Calculated properties

Q: What does r2SCAN give for WNi2 [Immm] (-1% biaxial strain in the (001) plane)?
A: The cell length a is 2.606 Å, the unit-cell parameter b is 3.570 Å, the cell parameter along the c axis is 7.710 Å, the ρ is 13.94 g/cm3, the average nearest-neighbor distance is 2.538 Å and the distance from nickel to the closest atom in its first coordination shell is 2.534 Å.

Q: What does HSE06 give for Al2 As3 Ga2 Sb1 [Cmm2]?
A: The cell length a is 8.206 Å, the unit-cell parameter b is 8.213 Å, the cell parameter along the c axis is 5.800 Å, the ρ is 4.587 g/cm3, the average nearest-neighbor distance is 2.497 Å and the distance from antimony to the closest atom in its first coordination shell is 2.594 Å.

Task: estimate the HSE06+D3 result for XeF2 [I4/mmm].
Answer: cell length a 4.393 Å, cell parameter along the c axis 7.152 Å, ρ 4.072 g/cm3 and average nearest-neighbor distance 1.995 Å
As measured, it has a = 4.32, c = 6.99 Å (body-centered tetragonal) and a density of 4.32 g/cm³ (tetragonal, single crystal, from unit cell, X-ray and neutron diffraction).

Task: estimate the r2SCAN result for Al5 P4 Sb1 [I4̄] (-4.5% equibiaxial strain in (001)).
Answer: cell length a 8.459 Å, cell parameter along the c axis 5.842 Å, ρ 3.023 g/cm3, average nearest-neighbor distance 2.359 Å, distance from antimony to the closest atom in its first coordination shell 2.587 Å and distance from Sb to its farthest first-shell neighbor 2.587 Å

Task: estimate the HSE06 result for Mg1 S2 Te2 Zn3 [C2] (-0.8% strain applied along the [100] axis).
Answer: cell length a 12.87 Å, unit-cell parameter b 5.870 Å, cell parameter along the c axis 5.876 Å, ρ 4.500 g/cm3, average nearest-neighbor distance 2.451 Å and distance from tellurium to the closest atom in its first coordination shell 2.635 Å

Q: What does HSE06 give for Cd2 Hg2 Mg2 S5 Te1 [C2]?
A: The cell length a is 5.968 Å, the unit-cell parameter b is 17.66 Å, the cell parameter along the c axis is 5.967 Å, the ρ is 5.085 g/cm3, the average nearest-neighbor distance is 2.532 Å and the interaxial angle β in the conventional cell is 90.31 deg.

Q: What does r2SCAN give for Cu1 Na1 Se1 [Cmcm] (2 GPa)?
A: The cell length a is 5.795 Å, the unit-cell parameter b is 7.340 Å, the cell parameter along the c axis is 5.718 Å, the ρ is 4.519 g/cm3, the average nearest-neighbor distance is 2.496 Å and the distance from selenium to the closest atom in its first coordination shell is 2.265 Å.

Task: estimate the r2SCAN result for Cd1 S1 Se1 Zn1 [Pmm2] (-1.2% equibiaxial strain in (001)).
Answer: cell length a 3.981 Å, unit-cell parameter b 4.030 Å, cell parameter along the c axis 5.920 Å, ρ 5.050 g/cm3, average nearest-neighbor distance 2.428 Å and distance from selenium to the closest atom in its first coordination shell 2.450 Å

Task: estimate the r2SCAN result for MgCu2SiTe3Se [Cm].
Answer: cell length a 8.515 Å, unit-cell parameter b 8.529 Å, cell parameter along the c axis 7.133 Å, ρ 5.075 g/cm3, average nearest-neighbor distance 2.471 Å and interaxial angle β in the conventional cell 125.9 deg

Q: What does r2SCAN give for Cr7 V1 [I4/mmm]?
A: The cell length a is 4.021 Å, the cell parameter along the c axis is 11.40 Å, the ρ is 7.476 g/cm3 and the average nearest-neighbor distance is 2.458 Å.

Q: What does r2SCAN give for Mo1 W1 [P4₂/mmc]?
A: The cell length a is 5.027 Å, the cell parameter along the c axis is 5.072 Å, the ρ is 14.50 g/cm3 and the average nearest-neighbor distance is 2.592 Å.

Q: What does r2SCAN give for 2H-copper aluminum oxide [P6₃/mmc] (-1.5% strain applied along the [11̄00] axis)?
A: The cell length a is 2.813 Å, the cell parameter along the c axis is 11.34 Å, the ρ is 5.189 g/cm3, the average nearest-neighbor distance is 1.871 Å, the distance from aluminum to the closest atom in its first coordination shell is 1.885 Å and the distance from Al to its farthest first-shell neighbor is 1.903 Å.
When unstrained CuAlO2 (P63/mmc) is measured, a = 2.863, c = 11.314 Å. When unstrained CuAlO2 (rhombohedral, R-3m) is measured, the density is 5.104 g/cm³ (X-ray).

Q: What does HSE06 give for SrYScTe4 [P2/m] (+1.6% biaxial strain in the (001) plane)?
A: The cell length a is 7.570 Å, the unit-cell parameter b is 4.426 Å, the cell parameter along the c axis is 8.014 Å, the ρ is 4.739 g/cm3, the average nearest-neighbor distance is 3.039 Å and the distance from yttrium to the closest atom in its first coordination shell is 3.037 Å.

Q: What does r2SCAN give for As3 Ca4 Cu4 Sb1 [I4mm] (10 GPa)?
A: The cell length a is 5.760 Å, the cell parameter along the c axis is 13.07 Å, the ρ is 5.828 g/cm3, the average nearest-neighbor distance is 2.638 Å, the distance from calcium to the closest atom in its first coordination shell is 2.826 Å and the distance from Ca to its farthest first-shell neighbor is 3.370 Å.

Q: What does r2SCAN give for indium (In) [I4/mmm]?
A: The cell length a is 3.217 Å, the cell parameter along the c axis is 5.075 Å, the ρ is 7.263 g/cm3, the average nearest-neighbor distance is 3.217 Å, the distance from indium to the closest atom in its first coordination shell is 3.217 Å and the distance from In to its farthest first-shell neighbor is 3.408 Å.
Experimentally, In (I4/mmm) has a = 3.25, c = 4.95 Å (tetragonal) and a density of 7.3 g/cm³ (distorted fcc).

Task: estimate the r2SCAN result for Rb3ClBr2 [Immm].
Answer: cell length a 4.818 Å, unit-cell parameter b 6.834 Å, cell parameter along the c axis 14.48 Å, ρ 3.147 g/cm3, average nearest-neighbor distance 3.376 Å and average nearest-neighbor distance around Br (CN = 6) 3.439 Å

Q: What does r2SCAN give for Ru1 Sb1 Ta1 [F4̄3m]?
A: The cell length a is 6.158 Å, the ρ is 11.49 g/cm3, the average nearest-neighbor distance is 2.666 Å, the distance from tantalum to the closest atom in its first coordination shell is 2.666 Å and the distance from Ta to its farthest first-shell neighbor is 2.666 Å.
In the lab, it shows a = 6.135 Å (experimental value quoted from Evers et al.).

Task: estimate the HSE06 result for CdHgS2 [P-4m2] (at 8 GPa).
Answer: cell length a 4.040 Å, cell parameter along the c axis 11.35 Å, ρ 6.763 g/cm3 and average nearest-neighbor distance 2.466 Å

Q: What does HSE06 give for N6 Sr1 [Fddd] (7.5 GPa)?
A: The cell length a is 5.934 Å, the unit-cell parameter b is 11.41 Å, the cell parameter along the c axis is 10.84 Å, the ρ is 3.107 g/cm3, the average nearest-neighbor distance is 1.357 Å and the distance from strontium to the closest atom in its first coordination shell is 2.552 Å.
Experimentally, N6 Sr1 (Fddd) at ambient pressure has a density of 2.73 g/cm³. Experimentally, N6 Sr1 (Fddd) has a = 6.12, b = 11.546, c = 11.826 Å (single crystal, single-crystal X-ray diffraction, on the paper's own axes).

Q: What does r2SCAN give for Al1 B3 P2 Sb2 [Cmm2]?
A: The cell length a is 7.168 Å, the unit-cell parameter b is 7.324 Å, the cell parameter along the c axis is 5.197 Å, the ρ is 4.442 g/cm3 and the average nearest-neighbor distance is 2.150 Å.

Task: estimate the r2SCAN result for F6 Mg1 Zn2 [P3̄1m].
Answer: cell length a 5.097 Å, cell parameter along the c axis 4.435 Å, ρ 4.478 g/cm3, average nearest-neighbor distance 2.019 Å, distance from fluorine to the closest atom in its first coordination shell 2.016 Å and distance from F to its farthest first-shell neighbor 2.029 Å

Task: estimate the r2SCAN result for Mg2 Sc2 Zr1 [I4/mmm].
Answer: cell length a 3.258 Å, cell parameter along the c axis 22.14 Å, ρ 3.248 g/cm3 and average nearest-neighbor distance 3.154 Å

Q: What does r2SCAN give for Mg2 O3 Zn1 [P3m1] (12 GPa)?
A: The cell length a is 3.393 Å, the cell parameter along the c axis is 12.43 Å, the ρ is 4.340 g/cm3, the average nearest-neighbor distance is 1.959 Å, the distance from magnesium to the closest atom in its first coordination shell is 1.959 Å and the distance from Mg to its farthest first-shell neighbor is 2.084 Å.

Q: What does r2SCAN give for Pb2 Se1 Te1 [R3̄m]?
A: The cell length a is 4.495 Å, the cell parameter along the c axis is 43.99 Å, the ρ is 8.038 g/cm3, the average nearest-neighbor distance is 3.160 Å, the distance from tellurium to the closest atom in its first coordination shell is 3.243 Å and the distance from Te to its farthest first-shell neighbor is 3.247 Å.